Within PBEsol, GaB2P3 (I-4m2, No. 119) (remark: without LO-TO splitting) is found to have a maximum zone-center phonon frequency (no LO-TO splitting) of 732 cm^-1.

Within r2SCAN, LiBaAs (P-6m2) (+1.2% biaxial strain in the (0001) plane) (remark: doubtful; without LO-TO splitting) is found to have a maximum zone-center phonon frequency (no LO-TO splitting) of 404 cm^-1.

Within revPBE+D3(BJ), ZnGeN2 (zinc germanium nitride) (R3m, No. 160) (+1.5% shear, axes [11-20] and [1-100]) (remark: without LO-TO splitting) is found to have a maximum zone-center phonon frequency (no LO-TO splitting) of 753 cm^-1. Measurements on unstrained ZnGeN2 (Pna21) find a highest zone-centre phonon of 785.9 cm⁻¹ (single crystal, polarized micro-Raman).

rock-salt magnesium sulfide ((001) plane strained biaxially by +2%, remaining dimensions unchanged) was studied in PBEsol (remark: without LO-TO splitting), where its maximum zone-center phonon frequency (no LO-TO splitting) equals 248 cm^-1. In experiments on unstrained MgS (Fm-3m), the highest zone-centre phonon is 240 cm⁻¹ (infrared spectroscopy).

Within rVV10, ScGe2GaTe5 (P3m1) (remark: without LO-TO splitting) is found to have a maximum zone-center phonon frequency (no LO-TO splitting) of 216 cm^-1.

A free-standing 2D crystal of GaN (gallium nitride) was studied in GFN1-xTB (tight binding) (remark: without LO-TO splitting), where its maximum zone-center phonon frequency (no LO-TO splitting) equals 542 cm^-1.

Within MACE-MPA-0 (machine-learned potential), gray selenium (remark: without LO-TO splitting) is found to have a maximum zone-center phonon frequency (no LO-TO splitting) of 221 cm^-1. In the lab, it shows a highest zone-centre phonon of 237 cm⁻¹ (Raman-active A1 mode).

Within SevenNet-0 (machine-learned potential), TaHf6C7 (R-3m, No. 166) (remark: without LO-TO splitting) is found to have a maximum zone-center phonon frequency (no LO-TO splitting) of 667 cm^-1.

Al2Co (I4/mmm, No. 139) was studied in PBEsol (remark: without LO-TO splitting), where its maximum zone-center phonon frequency (no LO-TO splitting) equals 466 cm^-1.

CsPbCl3 (R3m) (-0.5% biaxial strain in the (0001) plane) was studied in PBEsol (remark: without LO-TO splitting), where its maximum zone-center phonon frequency (no LO-TO splitting) equals 141 cm^-1.

Within r2SCAN, chalcopyrite cadmium germanium arsenide ((001) plane strained biaxially by +1.5%, remaining dimensions unchanged) (remark: doubtful: differences from other cells or methods may come from unequal k-meshes, smearings or other settings; without LO-TO splitting) is found to have a maximum zone-center phonon frequency (no LO-TO splitting) of 251 cm^-1. In the lab, CdGeAs2 (I-42d) shows a highest zone-centre phonon of 274 cm⁻¹ (at room temperature, by Raman scattering, on a slice of an ingot).

Within SevenNet-0 (machine-learned potential), Sb2FeGaO6 (R3) (remark: without LO-TO splitting) is found to have a maximum zone-center phonon frequency (no LO-TO splitting) of 639 cm^-1.

NbV5C3N3 (P3m1, No. 156) was studied in GFN1-xTB (tight binding) (remark: without LO-TO splitting), where its maximum zone-center phonon frequency (no LO-TO splitting) equals 593 cm^-1.

Within PET-OMat-S (machine-learned potential), SnPbSeTe (R3m, No. 160) (remark: without LO-TO splitting) is found to have a maximum zone-center phonon frequency (no LO-TO splitting) of 129 cm^-1.

Within PBE, InLiO (C2/m) (remark: without LO-TO splitting) is found to have a maximum zone-center phonon frequency (no LO-TO splitting) of 627 cm^-1.

rock-salt TiN (Fm-3m) (+1.5% uniaxial strain along [110], other dimensions held) was studied in PBEsol (remark: without LO-TO splitting), where its maximum zone-center phonon frequency (no LO-TO splitting) equals 532 cm^-1.

ReFeS4 (P2/m, No. 10) was studied in PET-OMat-S (machine-learned potential) (remark: without LO-TO splitting), where its maximum zone-center phonon frequency (no LO-TO splitting) equals 431 cm^-1.

Nb2S5 (I4/mmm) was studied in GFN1-xTB (tight binding) (remark: without LO-TO splitting), where its maximum zone-center phonon frequency (no LO-TO splitting) equals 483 cm^-1.

Within SevenNet-l3i5 (machine-learned potential), Ni3Ru5 (Im-3m, No. 229) (remark: without LO-TO splitting) is found to have a maximum zone-center phonon frequency (no LO-TO splitting) of 228 cm^-1.

Within PET-OMat-S (machine-learned potential), cuprite (cuprous oxide) (+2.25% shear, axes [001] and [110]) (remark: without LO-TO splitting) is found to have a maximum zone-center phonon frequency (no LO-TO splitting) of 621 cm^-1. In the lab, unstrained Cu2O (cuprite, Pn-3m) shows a highest zone-centre phonon of 605 cm⁻¹ (single crystal, infrared reflectance with Kramers-Kronig transformation).

AlN (aluminum nitride) ((0001) plane strained biaxially by +1%, remaining dimensions unchanged) was studied in PBEsol (remark: without LO-TO splitting), where its maximum zone-center phonon frequency (no LO-TO splitting) equals 702 cm^-1. Measurements on AlN (F-43m) find a highest zone-centre phonon of 646 cm⁻¹ (film, infrared spectroscopic ellipsometry).

Hg2SSe (P3m1, No. 156) was studied in MACE-MPA-0 (machine-learned potential) (remark: without LO-TO splitting), where its maximum zone-center phonon frequency (no LO-TO splitting) equals 219 cm^-1.

Within PBEsol, cubic barium titanate (Pm-3m, No. 221) (remark: without LO-TO splitting) is found to have a maximum zone-center phonon frequency (no LO-TO splitting) of 464 cm^-1. Experimentally, BaTiO3 (P4mm) has a highest zone-centre phonon of 515 cm⁻¹ (single crystal, Raman).

AlCu (P4/mmm) (+0.75% biaxial strain in the (001) plane) was studied in MACE-MPA-0 (machine-learned potential) (remark: without LO-TO splitting), where its maximum zone-center phonon frequency (no LO-TO splitting) equals 241 cm^-1.